DFT results

[r2SCAN+rVV10] monoclinic CoSi3P3 (#4): calculated bandgap = 1.5 eV; vs measured: band gap 1.46 eV (powder, diffuse reflectance)
[rev-vdW-DF2] SnO (Cmce): calculated density = 6.16 g/cm3, signed distance to the hull of all other phases (positive above) = 120 meV/atom; vs measured: SnO (tetragonal, P4/nmm): density 6.45 g/cm³ (298 K)
[r²SCAN] monoclinic Y4Pt2GeAs (#6): shear modulus = 46 GPa, Young's modulus = 119 GPa
[r²SCAN] ZrTi3As2 (I4mm): shear modulus = 71 GPa, Young's modulus = 184 GPa